In experiments on LiO (P63/mmc), the optical gap is 3.0 eV (powder, 295 K, UV/Vis diffuse reflectance). With LDA, we obtain for LiO (P-6m2) a calculated VBM–CBM gap of 1.87 eV.